Simulation summary

Calculations on MnFe₄Pt₅ in P2/m, monoclinic with DFT-PBEsol (remark: not the ground state) yield a cell volume per atom of 13.6 A^3/atom.

With DFT-PBEsol, we obtain for a sheet of Hf2TiSe3Te3 a vacuum work function of 4.95 eV.

Calculations on PtS₂ in Pa-3, cubic with DFT (LDA) (remark: doubtful: it includes the strain energy of another functional's geometry) yield an energy relative to the 1T phase of 211.6 meV atom⁻¹.

With rSCAN, we obtain for LaYO₃ in P3m1, trigonal (remark: doubtful: it includes the strain energy of another functional's geometry) a formation enthalpy of -3.80 eV/atom.

Calculations on NiAs-type CrSb in P63/mmc (at 10 GPa) with DFT-PBEsol yield a net magnetization of 1.18 μB/atom.

With DFT-r2SCAN, we obtain for InTe in Fm-3m (-3.6% biaxial strain in the (001) plane) (remark: doubtful) a Fermi velocity averaged over the Fermi surface of 11.82 10⁵ m/s.

With revTPSS, we obtain for alpha-TiO in C2/m (+2% biaxial strain in the (001) plane) a density of electronic states g(E) within roughly 0.2 eV on either side of the Fermi level of 0.328 states/eV per atom.

Calculations on Li3Sb in Fm-3m (-1.2% biaxial strain in the (111) plane) with DFT-PBEsol yield a CBM effective mass of 0.37 m_e.

Calculations on MnCr₂O₄ in C2/m, monoclinic with DFT-PBEsol yield a cell volume per atom of 10.3 A^3/atom. In the lab, MnCr2O4 (Fd-3m) shows a volume of 10.72 Å³/atom (diffraction).

Calculations on GaAl₂BAs₄ in Cm, monoclinic (+0.8% axial strain in the [100] direction) with DFT-PBEsol yield a cell volume per atom of 20.5 A^3/atom.

With DFT-r2SCAN, we obtain for LiBiTi₂O₆ in R3, rhombohedral ((0001) in-plane biaxial strain of +2%, no out-of-plane cell relaxation) (remark: doubtful) a CBM effective mass of 1.87 m_e.

Calculations on 6H-RbNiF₃ with PBE+U yield a largest on-site spin moment of 1.830 μ_B.

Calculations on a two-dimensional crystal of GaSe (+1% uniaxial strain along the shortest lattice vector) with DFT-PBE yield a lowest zone-center optical phonon frequency (negative if imaginary) of 55.33 cm-1.

With DFT-PBEsol, we obtain for CaPbSn2Se6 in P4/mmm a formation enthalpy of -0.28 eV/atom.

With PBE+D3(BJ), we obtain for ordered InSe₀.₂₅S₀.₇₅ in P3m1, trigonal a cell volume per atom of 27.0 A^3/atom.

With DFT-r2SCAN, we obtain for YSc2AlN4 in R3m a direction-averaged hole mass mh (harmonic mean) of 0.421 m_e.